Simulation summary

compound	symmetry	system	method	remark	result	experimental value
TiGePTe2	-	freestanding sheet	rev-vdW-DF2	doubtful	work function 4.62 eV	-
Ni2Te2O9	Fdd2	-	PBE+U	-	lattice constant a 7.112 Å; lattice constant b 28.57 Å; lattice constant c 6.527 Å	-
ordered Ge1.5Si1.5N4	P-6	biaxial ε_∥ = -1%, (0001) plane	SevenNet-l3i5 (machine-learned potential)	-	energy relative to the unstrained cell 3.067 meV/atom; mean in-plane stress, positive in tension -4.310 GPa	-
L10 CuNi	-	-	PBEsol	-	lattice constant a 2.466 Å; lattice constant c 3.551 Å; density 9.402 g/cm³; mean distance to the nearest neighbour 2.466 Å; shortest distance from Cu to its first shell of neighbours 2.466 Å; longest distance from Cu to its first shell of neighbours 2.488 Å	-
Au3Cu3Sn5Bi	P3m1	-	r2SCAN	-	lattice constant a 4.297 Å; lattice constant c 15.96 Å; density 10.30 g/cm³; mean distance to the nearest neighbour 2.696 Å	-
CrSe2	P63/mmc	-	LDA	doubtful: it includes the strain energy of another functional's geometry	formation energy -0.52 eV per atom	-
LaCoInGa	Cmmm	-	vdW-DF	-	density of states within about 0.2 eV of the Fermi level 0.991 states/eV per atom	-
ordered AlP0.5As0.5	P3m1	-	r2SCAN	-	lowest optical phonon at the zone centre (negative if imaginary) 54.17 cm⁻¹; mean electronic relative permittivity 7.760	-
Cu2FCl	P4/mmm	-	r2SCAN	-	volume 13.8 Å³ per atom	-
GaAlN2	P3m1	on the lattice of InAlN2	PBE	-	elastic constant C33 203.4 GPa; elastic constant C44 83.07 GPa; Poisson's ratio (Hill average) 0.082; longitudinal speed of sound in a polycrystal 7.251 km/s; transverse speed of sound in a polycrystal 4.892 km/s; elastic Debye temperature 671.7 K	-
SnGeO4	P-421m	-	PBEsol	-	volume 10.8 Å³ per atom	-
FeNi	Pm-3m	-	LDA	-	volume 10.6 Å³ per atom	FeNi (P4/mmm): volume = 11.49 Å³/atom (diffraction)
ordered Ge0.5Sn2.5N4	Pm	shear strain of +3% between the [001] and [010] directions	PBE+D3(BJ)	-	energy relative to the unstrained cell -1.115 meV/atom; shear stress 0.915 GPa	-
ordered Sc0.75In0.25N	Pm-3m	-	r2SCAN	-	volume 11.8 Å³ per atom	-
Nb2CSi	R-3m	-	revPBE	-	volume 14.6 Å³ per atom	-
LaZnFeO4	R3m	on the lattice of LuZnFeO4	r2SCAN	-	density of states within about 0.2 eV of the Fermi level 0.260 states/eV per atom; spin polarisation near the Fermi level 39.29 %; largest spin moment on one atom 3.913 μB	-
KLiH2O2	C2	-	PBEsol+D3(BJ)	doubtful: it relaxed to a cell whose proportions differ from the given one's by over 8%	hole mass (harmonic mean over directions) 2.485 m_e	-
Fe2Ni	P-3m1	biaxial ε_∥ = -1.2%, (0001) plane	PBE	-	strain normal to the (0001) plane 0.586 %	-
aluminum antimonide	F-43m	biaxial ε_∥ = +2%, (111) plane	PBEsol	without LO-TO splitting	highest zone-center phonon frequency 307 cm⁻¹	unstrained AlSb (F-43m): highest zone-centre phonon = 319 cm⁻¹ (infrared reststrahlen reflectivity)
Mo2SeTe3	P3m1	+0.5% biaxial strain in the (0001) plane	TASK	-	computed smallest direct gap 0.790 eV	-
CdNi3O4	Pm-3m	-	PBEsol	-	lattice constant a 4.331 Å; density 7.203 g/cm³; mean distance to the nearest neighbour 2.166 Å	-
NaCl-type lanthanum arsenide	-	-	LDA	-	bulk modulus 77 GPa	bulk modulus = 92 GPa
brookite (titanium dioxide)	-	biaxial ε_∥ = -0.5%, (001) plane	Buckingham (force field)	-	energy relative to the unstrained cell 0.474 meV/atom; mean in-plane stress, positive in tension -1.458 GPa	-
sudovikovite (platinum diselenide)	-	-	rev-vdW-DF2	-	lowest optical phonon at the zone centre (negative if imaginary) 158.7 cm⁻¹	-